vdW-DF run on Cu₃S₂Se (No. 156), at a pressure of 3 GPa finished: DOS within ~0.2 eV of EF = 0.908 states/eV per atom
PW91+SOC run on Te (No. 221), applied [100]–[001] shear of +3.38% finished: DOS within ~0.2 eV of EF = 0.599 states/eV per atom, average electron speed at the Fermi level = 13.87 10⁵ m/s, E_strain = 0.089 meV atom⁻¹, shearing stress = 0.104 GPa
PW91 run on rock-salt HfN (No. 225) finished: DOS within ~0.2 eV of EF = 0.309 states/eV per atom, average electron speed at the Fermi level = 10.82 10⁵ m/s, isotropic shear modulus μ (Hill approximation) = 157.4 GPa, E_VRH = 396.2 GPa, c11 = 582.9 GPa, c12 = 119.3 GPa; vs observed: shear modulus 202 GPa (cubic), Young's modulus 530 GPa (fcc), C11 679 GPa (295 K, neutron scattering), C12 119 GPa (295 K, neutron scattering)
vdW-DF-cx run on delta-CuTi, under uniaxial strain of +3.6% in the [100] direction (remark: doubtful: the average over energy may be far from the value at the Fermi level itself, and can even change the other way) finished: DOS within ~0.2 eV of EF = 1.133 states/eV per atom
PBE+D3 run on TlSe (No. 194), under biaxial strain of +0.5% in the (0001) plane finished: DOS within ~0.2 eV of EF = 0.532 states/eV per atom, average electron speed at the Fermi level = 5.475 10⁵ m/s
r²SCAN run on Al₄La (No. 139), cell parameters taken from SrAl₄ finished: DOS within ~0.2 eV of EF = 0.495 states/eV per atom
PBEsol run on Na2YBiSb (P4/nmm) finished: DOS within ~0.2 eV of EF = 0.171 states/eV per atom
RPBE run on Sn₈AuPd (No. 21), applied [001]–[100] shear of +1.12% (remark: doubtful) finished: DOS within ~0.2 eV of EF = 0.433 states/eV per atom